Simulation summary

At the r²SCAN level, the monoclinic magnesium beryllium selenide MgBe2Se3 (010) surface in #9 (5.8 Å thin film) shows a calculated band gap of 2.95 eV.
At the HSE level, tetragonal AlGaTeSe4 in #82 shows a calculated band gap of 2.31 eV.
According to HSE12, monoclinic Li2CdSiS3Te in #8 has a calculated band gap of 3.02 eV.
At the r²SCAN level, the (100) surface of YRuSn3 in I4mm (9.3 Å film) shows a calculated band gap of 0.00 eV.
Experiment gives bulk As2S2Se (amorphous) an optical gap of 1.79 eV (298 K, photon energy where absorption coefficient is about 8 cm-1, optical transmission). According to HSE06+D3, a sheet of As2S2Se in P21/c (1 layer) has a calculated band gap of 2.97 eV.
At the r²SCAN level, the orthorhombic strontium magnesium zinc fluoride SrMgZn2F8 (100) surface in #65 (10.1 Å thin film) shows a calculated band gap of 4.42 eV.
At the PBEsol+DMFT level, the (10-11) surface of Ti2Pd2Sn in R-3m (11.1 Å film) shows a calculated band gap of 0.00 eV.
According to HSE, the hexagonal V2NAs (11-20) surface in #194 (4.6 Å thin film) has a calculated band gap of 0.00 eV.
According to HSEsol, the monoclinic K2PbSeTe (010) surface in #11 (13.5 Å thin film) has a calculated band gap of 1.80 eV.
According to GGA-PBEsol, the (010) surface plane of orthorhombic MnNi5 intermetallic in #65 (10.5 Å thin film) has a calculated band gap of 0.00 eV.
At the GGA-PBEsol level, orthorhombic Ga5N3SeS2 in #25 shows a calculated band gap of 0.00 eV.
According to GGA-PBEsol, a thin (010)-oriented layer of MoCr intermetallic (roughly 11 Å in thickness, corresponding to a {110} face of the cubic parent) has a calculated band gap of 0.00 eV.
According to HSE, the rhombohedral titanium molybdenum carbide TiMoC2 (10-10) surface in #166 (3.5 Å thin film) has a calculated band gap of 0.00 eV.
According to r²SCAN, the (11-20) surface of CoPt2Cu2 in R3m (4.0 Å film) has a calculated band gap of 0.00 eV.
According to HSE, a thin (100)-oriented layer of CaPd2InGa intermetallic (approximately 9 Å thick, indexed in the unit cell of the ordered structure) has a calculated band gap of 0.00 eV.
According to HSE, Ba2CuN2 in I4/mmm has a calculated band gap of 0.00 eV.
According to r²SCAN, the tetragonal zirconium cobalt germanide ZrCo4Ge6 (001) surface in #121 (4.3 Å thin film) has a calculated band gap of 0.00 eV.
According to HLE17, tetragonal Cs2Rb2Na4SeS3 in #107 has a calculated band gap of 3.37 eV.
According to HISS, the tetragonal Ga2BAs3 (100) surface in #119 (5.6 Å thin film) has a calculated band gap of 0.00 eV.
According to BEEF-vdW, the (100) surface plane of tetragonal TiCoAl intermetallic in #107 (4.2 Å thin film) has a calculated band gap of 0.00 eV.
At the HISS level, monoclinic FeCo2 intermetallic in #12 shows a calculated band gap of 0.00 eV.
At the SOGGA level, the (101) surface plane of tetragonal Sr3Au2Sn intermetallic in #123 (10.8 Å thin film) shows a calculated band gap of 0.00 eV.
Measurements on Ga2Te5 (I4/m) find a smallest direct gap of 1.36 eV (film, optical absorption corrected for scattering). At the HSE level, Ga2Te5 in Cmc21 shows a calculated band gap of 1.25 eV.
At the HSE level, the (11-20) surface of Y2CF2 in P-3m1 (10.9 Å film) shows a calculated band gap of 1.84 eV.